First-principles data

GeS (Pmn21) by DFT (LDA) (remark: doubtful) => volume 18.9 Å³ per atom; vs experimental value: GeS (Pnma): volume 20.48 Å³/atom (diffraction)
Li3Rh6Si2Ge (No. 71) by DFT (PBEsol) => formation energy -0.80 eV per atom
In2AuAg (No. 225), keeping the Mg2AuAg lattice by r2SCAN+SOC => calculated band gap 0.00 eV
Hg2MgSe2Te (No. 119) by DFT (r2SCAN) => highest zone-centre vibration of the computed cell 274.1 cm⁻¹
Ga2SeS (P1) by PET-OMat-S+D3(BJ) (machine-learned potential) => highest zone-centre vibration of the computed cell 331.4 cm⁻¹, energy of mixing from GaS and GaSe in the R-3m structure 4.229 meV/atom
RbCdP (No. 129) by optPBE-vdW (remark: without LO-TO splitting) => highest zone-center phonon 233 cm⁻¹
CaAg2TiS4 (No. 82) by DFT (r2SCAN) => density 3.648 g/cm³, mean distance to the nearest neighbour 2.401 Å, lattice constant a 5.792 Å, lattice constant c 11.72 Å, mean distance from the Ca site to its 4 nearest neighbours 2.708 Å
pyrochlore-type Sc2Si2O7, pressurized to 8 GPa by AM05 => calculated smallest direct gap 3.961 eV
B2AsN (No. 115), under biaxial strain of +0.5% in the (001) plane by MACE-MPA-0 (machine-learned potential) (remark: doubtful: it relaxed to a cell whose proportions differ from the given one's by over 8%) => volume 9.8 Å³ per atom
K2HfTeO6 (No. 225) by DFT (PBEsol) => static dielectric constant 16.2
ordered SiS0.5Te0.5Se (No. 8) by rVV10 => volume 29.5 Å³ per atom
CoPt2NiSi2 (No. 160), under biaxial strain of -0.75% in the (0001) plane by DFT (PBEsol) (remark: without LO-TO splitting) => highest zone-center phonon 401 cm⁻¹